Calculated properties

Q: What does PBEsol give for ordered Hf₀.₂₅Ti₀.₇₅O₂ (Cmmm, No. 65) (-0.5% biaxial strain parallel to (001))?
A: The lattice constant a is 6.518 Å, the unit cell dimension b is 6.559 Å, the cell length c is 6.046 Å, the theoretical density is 5.783 g/cm3, the mean distance to the closest neighbouring atom is 1.959 Å and the shortest Ti nearest-neighbour distance is 1.938 Å.

Task: estimate the PET-MAD-S 1.6 (machine-learned potential) result for Ge3C (Cm) (remark: without LO-TO splitting).
Answer: highest optical phonon frequency at Γ 609 cm⁻¹

Q: What does PBE+D3(BJ) give for Hf1 S4 Sn1 (P-3m1, No. 164) (under an applied pressure of 1 GPa)?
A: The ΔV/V0 is -2.826 %.

Q: What does PET-OMat-S (machine-learned potential) give for C1 N1 Nb1 V1 (R3m, No. 160)?
A: The heat of formation is -0.73 eV per atom.

Q: What does PET-OMat-S (machine-learned potential) give for Ag1 Al4 Cu2 Ni1 (Pmmm, No. 47)?
A: The GH is 33.38 GPa, the polycrystalline Young's modulus (Hill) is 91.52 GPa, the Poisson's ratio (Voigt–Reuss–Hill average) is 0.371, the polycrystalline longitudinal elastic wave velocity vl is 5.184 km s⁻¹, the shear sound speed (polycrystalline) is 2.348 km s⁻¹ and the Debye temperature from elastic constants is 328.8 K.

Q: What does r2SCAN give for Cr4 Mn3 O12 Y1 (Im-3, No. 204)?
A: The largest local spin magnetic moment μ_spin is 3.880 Bohr magnetons.

Q: What does r2SCAN0 give for a two-dimensional (2D) nanosheet of Br2 Mn1?
A: The largest local spin magnetic moment μ_spin is 4.616 Bohr magnetons.

Task: estimate the GW (G₀W₀@PBE) result for Br1 Se1 (Aea2, No. 41) (under an applied pressure of 8 GPa).
Answer: calculated bandgap energy 0.78 eV

Q: What does PBEsol give for C1 Hf5 N4 (R-3m, No. 166) (+3% biaxial strain parallel to (0001))?
A: The average volume per atom is 11.9 Å^3/atom.

Q: What does PBEsol give for Mg1 Se1 Te2 Zn2 (Cm, No. 8)?
A: The GH is 18.75 GPa, the polycrystalline Young's modulus (Hill) is 49.69 GPa, the Poisson's ratio (Voigt–Reuss–Hill average) is 0.325, the polycrystalline longitudinal elastic wave velocity vl is 3.836 km s⁻¹ and the shear sound speed (polycrystalline) is 1.952 km s⁻¹.

Task: estimate the PBE result for C1 Pb1 Sn1 V1 (Pmm2, No. 25) (remark: without LO-TO splitting).
Answer: highest optical phonon frequency at Γ 620 cm⁻¹

Task: estimate the PBEsol result for a sheet of Sb2Se3.
Answer: orientationally averaged effective hole mass (harmonic average) 0.838 m_0

Task: estimate the PBEsol result for O4 Ti1 V1 (I-4m2, No. 119) (at the lattice parameters of TiNbO₄).
Answer: average DOS within approximately ±0.2 eV of the Fermi level 0.615 states/eV per atom, electron spin polarization in an energy window around EF 98.69 % and largest local spin magnetic moment μ_spin 1.011 Bohr magnetons

Q: What does PBEsol give for Cu1 O6 V2 (P-1, No. 2) (+0.75% biaxial strain parallel to (010))?
A: The largest local spin magnetic moment μ_spin is 0.559 Bohr magnetons and the ΔE vs. the undeformed cell is 0.474 meV per atom.
Experiment gives unstrained Cu1 O6 V2 (triclinic, P-1) an ordered moment of 0.7 μB (for Cu, 0 K, powder neutron diffraction with NMR extrapolation).

Q: What does PBE+D3(BJ) give for Al2 N1 P1 (R3m, No. 160) (+2.25% shear, axes [0001] and [1-100])?
A: The mean distance to the closest neighbouring atom is 2.022 Å, the shortest N nearest-neighbour distance is 1.899 Å and the largest N–ligand distance in the first coordination shell is 2.059 Å.

Task: estimate the GFN1-xTB (tight binding) result for Nb2WMoS8 (P-6m2) (+0.5% uniaxial strain along [11-20]) (remark: doubtful: it relaxed to a cell whose proportions differ from the given one's by over 8%).
Answer: average DOS within approximately ±0.4 eV of the Fermi level 0.484 states/eV per atom, ΔE vs. the undeformed cell 0.204 meV per atom and tension-positive uniaxial stress 0.636 GPa